DFT results

r²SCAN predicts that a neutral Mo vacancy defect (site 3 of 7) in orthorhombic ordered W₀.₁₈₇₅Mo₀.₈₁₂₅ [Amm2] (cell size N_atoms = 32) has an avg. 1NN radial relaxation around the defect (+ outward, − inward) of -0.011 angstrom and a max. displacement of host atoms of 0.031 angstrom. HSE06 gives Li2MgCdBi2 [P-4m2] a calculated widest DOS gap near the Fermi level E_F of 0.338 eV and a calculated energy gap between occupied and unoccupied states of 0.338 eV. GGA-PBEsol predicts that the (001) surface of Rh5Pt4 [I4/mmm] (7.7 Å film) has a work function φ of 5.47 eV. GGA-PBEsol gives a neutral Sc-on-Rh antisite in ScRhCoIn [F-43m] (32-atom cell, from the pure elements) an E_f of 1.76 eV. N12 predicts that Sb substituting for S (site 1 of 3) in Ge2SSe [P3m1] (1 in 12) (remark: doubtful: it includes the strain energy of another functional's geometry) has a substitutional energy of 0.96 eV. DD-RSH-CAM predicts that Au incorporated on the Be sublattice (site 1 of 2) in monoclinic Be2 Mg1 Te3 [Cc] (substituted fraction x = 1/12) has a calculated widest DOS gap near the Fermi level E_F of 2.056 eV, a total magnetization of the cell of 1 Bohr magnetons and a largest single-site spin moment (m_max) of 0.173 Bohr magnetons. HSE06 predicts that Fe5BrO8 [Pm] (close pair) has an electronic density of states near the Fermi level (within about 0.4 eV) of 0.080 states/eV per atom, a degree of spin polarisation around E_F of -100 %, a total magnetization of the cell of 46 Bohr magnetons and a largest single-site spin moment (m_max) of 4.139 Bohr magnetons. MACE-MPA-0 (machine-learned potential) gives orthorhombic O3 Rh1 Sm1 [Pnma] a volume of 12.3 Å3/atom. Experimentally, O3 Rh1 Sm1 (Pnma) has a volume of 11.81 Å³/atom (294 K, diffraction).